First-principles data

Calculations on GeSn4 (R-3m) with PBEsol yield a volume of 32.4 Å³ per atom.

Experiment gives BaRuO3 (R-3m) at ambient pressure a volume of 13.78 Å³/atom (diffraction). Calculations on cubic perovskite BaRuO3 (Pm-3m) (at 4 GPa) with MACE-MPA-0 (machine-learned potential) yield a volume of 13.1 Å³ per atom.

Calculations on cubic Cu-In compound Cu₃In (Pm-3m) with SevenNet-0 (machine-learned potential) yield a volume of 14.4 Å³ per atom.

With PBE, we obtain for rhombohedral Zr₅C₂N₃ (R-3m) a volume of 12.5 Å³ per atom.

Measurements on CrSb2 (Pnnm) find a volume of 22.59 Å³/atom (diffraction). With PET-OMat-S (machine-learned potential), we obtain for orthorhombic CrSb₂ (chromium diantimonide) (Fdd2) a volume of 23.7 Å³ per atom.

With r²SCAN, we obtain for monoclinic ordered CuIn₀.₅Al₀.₅O₂ (C2/m) (+1% biaxial strain in the (001) plane) a volume of 11.9 Å³ per atom.

With PW91, we obtain for rhombohedral In₂NS (R-3m) a volume of 17.8 Å³ per atom.

Calculations on tetragonal Co-Al compound CoAl₃ (P4/mmm) (+0.8% biaxial strain in the (001) plane) with PBEsol yield a volume of 14.0 Å³ per atom.